GeBi2Se4 in R-3m, Ti substituting for Bi, 1 in 8
functional: r2SCAN+rVV10
lattice constant a: 4.076 Å
mean distance from the doped site to its 6 nearest neighbours: 2.678 Å
change in volume per atom: -1.420 %

LiScPdSn in #216
functional: r²SCAN
lattice constant a: 6.494 Å
density: 6.718 g/cm³
mean distance to the nearest neighbour: 2.812 Å
shortest distance between two atoms: 2.812 Å

MgVGe in #129
functional: r²SCAN
lattice constant a: 3.827 Å
lattice constant c: 6.804 Å

ZrAuGa2 in #123
functional: r²SCAN
lattice constant a: 4.192 Å
lattice constant c: 3.975 Å

ZnFePO5 in #2
functional: r²SCAN
lattice constant a: 5.449 Å
lattice constant b: 5.449 Å
lattice constant c: 7.005 Å

Ti8CN4 in #115, Mn_Ti center (site 1 of 4), 1 in 16
functional: r²SCAN
lattice constant a: 4.196 Å
lattice constant c: 8.585 Å
mean distance from the doped site to its 4 nearest neighbours: 2.110 Å
change in volume per atom: -0.483 %

akimotoite (MgSiO3) in R-3, Te substituting for Si, 1 in 8
functional: r²SCAN
lattice constant a: 4.845 Å
lattice constant c: 13.56 Å
mean distance from the doped site to its 6 nearest neighbours: 2.105 Å
change in volume per atom: 4.910 %

NaNpCO5 in #31
functional: GGA-PBEsol
lattice constant a: 4.865 Å
lattice constant b: 4.333 Å
lattice constant c: 10.90 Å
density: 5.087 g/cm³
mean distance to the nearest neighbour: 1.624 Å
shortest distance between two atoms: 1.276 Å
measured: a = 4.856, b = 4.368, c = 10.68 Å (diffraction, on the paper's own axes)

ordered Cd0.8Hg0.2Te in #119
functional: HSE
lattice constant a: 4.644 Å
lattice constant c: 32.77 Å
density: 6.052 g/cm³
mean distance to the nearest neighbour: 2.842 Å
shortest distance between two atoms: 2.841 Å

magnesium aluminum oxide in #63, P_Mg center, 25% P
functional: HSE
lattice constant a: 2.782 Å
lattice constant b: 9.246 Å
lattice constant c: 9.651 Å
mean distance from the doped site to its 6 nearest neighbours: 2.328 Å
change in volume per atom: 4.468 %

Pt3PdS8 in R-3m
functional: HSE06+D3
lattice constant a: 7.017 Å
lattice constant c: 16.61 Å
density: 6.667 g/cm³
mean distance to the nearest neighbour: 2.367 Å
mean spacing of the layers: 5.537 Å

CdZn2S3 in #157, As_S center (next to 2 Cd and 2 Zn), 1 in 18
functional: r²SCAN
lattice constant a: 6.787 Å
lattice constant c: 6.489 Å
mean distance from the doped site to its 4 nearest neighbours: 2.478 Å
change in volume per atom: 0.676 %

KU2Se6 in #71, Ta_U center, 25% Ta
functional: GGA-PBEsol
lattice constant a: 3.833 Å
lattice constant b: 5.442 Å
lattice constant c: 21.69 Å
mean distance from the doped site to its 8 nearest neighbours: 2.719 Å
change in volume per atom: -2.456 %

Nb5TiC6 in #12
functional: r²SCAN
lattice constant a: 5.463 Å
lattice constant b: 9.456 Å
lattice constant c: 5.458 Å

La3Ru in Pnma, Cu substituting for Ru, 1 in 8
functional: r²SCAN
lattice constant a: 7.301 Å
lattice constant b: 10.06 Å
lattice constant c: 6.792 Å
mean distance from the doped site to its 6 nearest neighbours: 3.043 Å
change in volume per atom: 0.016 %

TiNbAl2 in #123, Ta_Nb center, 1 in 8
functional: r²SCAN
lattice constant a: 3.989 Å
lattice constant c: 4.090 Å
mean distance from the doped site to its 12 nearest neighbours: 2.838 Å
change in volume per atom: -0.057 %